DFT results

According to DFT (r2SCAN), GaIn<sub>3</sub>P<sub>4</sub> (Cm, monoclinic) ((001) plane strained biaxially by +1.5%) has a computed band-gap energy of 0.75 eV. In experiments on In0.75Ga0.25P (P63mc), the band gap is 1.6 eV (nanostructure, 10 K, photoluminescence assigned to band-to-band emission). At the RPBE level, GeSi3 (P3m1) (+2.4% biaxial strain in the (0001) plane) (remark: doubtful: the gap is so narrow that the bands may be crossed or inverted) shows a computed band-gap energy of 0.13 eV. According to GW (G0W0@PBEsol), BrF<sub>3</sub> (Cmc2<sub>1</sub>, orthorhombic) has a computed band-gap energy of 5.37 eV. According to DFT (r2SCAN), AlMn<sub>3</sub> (I4/mmm, tetragonal) ((001) plane strained biaxially by -2%) has a computed band-gap energy of 0.00 eV.